Calculated properties

With r2SCAN, we obtain for TiCo2Al3 in P4/mmm, No. 123 a cell volume per atom of 12.9 Å^3/atom. With r2SCAN, we obtain for Zr2Ni2Cu in Immm, No. 71 a cell volume per atom of 15.4 Å^3/atom. Calculations on Mg4AlB10 in P6/mmm, No. 191 with r2SCAN yield a cell volume per atom of 9.3 Å^3/atom. With r2SCAN, we obtain for VMo2Rh3 in Cmmm a cell volume per atom of 14.1 Å^3/atom. With r2SCAN, we obtain for MnCu8Zn6 in R-3, No. 148 a cell volume per atom of 12.7 Å^3/atom. With r²SCAN+U, we obtain for Na2AgNiF6 in P21/c, No. 14 a cell volume per atom of 12.5 Å^3/atom. Calculations on LaCrSnO6 in P-31c with r²SCAN+U yield a cell volume per atom of 13.3 Å^3/atom. Calculations on Ti3PO2 in P-3m1, No. 164 with r2SCAN yield a cell volume per atom of 11.7 Å^3/atom. Calculations on CsBaSb in P63/mmc, No. 194 with r²SCAN+rVV10 yield a cell volume per atom of 41.3 Å^3/atom. Calculations on Mg8Au2In in Imm2, No. 44 with r2SCAN yield a cell volume per atom of 20.6 Å^3/atom. With r2SCAN, we obtain for BaSr19 in P4/mmm a cell volume per atom of 57.8 Å^3/atom. With r2SCAN, we obtain for CaCoB4 in Pbam, No. 55 a cell volume per atom of 9.3 Å^3/atom. Calculations on Mg5PdPb in P4/mmm, No. 123 with r2SCAN yield a cell volume per atom of 21.6 Å^3/atom. Calculations on Sr3Cr2MoO9 in P-3m1 with r²SCAN+U yield a cell volume per atom of 11.9 Å^3/atom. Calculations on CsIO4 in Pnma, No. 62 with r2SCAN yield a cell volume per atom of 21.2 Å^3/atom. As measured, it has a volume of 21.20 Å³/atom (diffraction). Calculations on La4OsRhCl2 in P2/m with r²SCAN+rVV10 yield a cell volume per atom of 27.6 Å^3/atom. Calculations on Ta6CoAs2 in P-62m with r2SCAN yield a cell volume per atom of 16.3 Å^3/atom. With r2SCAN, we obtain for AgMo6Se4S4 in P1, No. 1 a cell volume per atom of 19.8 Å^3/atom. With r2SCAN, we obtain for Rb4Tc6S13 in C2/c, No. 15 a cell volume per atom of 24.8 Å^3/atom. With r2SCAN, we obtain for La4Al2S in C2/m, No. 12 a cell volume per atom of 30.6 Å^3/atom. With r²SCAN+U+rVV10, we obtain for Rb3K3CrBr8 in C2/m, No. 12 a cell volume per atom of 38.1 Å^3/atom. Calculations on NdHoH2Cl4 in P-6m2 with r²SCAN+rVV10 yield a cell volume per atom of 20.2 Å^3/atom. Calculations on LaSc2O4 in Fd-3m with r2SCAN yield a cell volume per atom of 14.3 Å^3/atom. Calculations on TbCuGe in P63mc, No. 186 with r2SCAN yield a cell volume per atom of 19.1 Å^3/atom.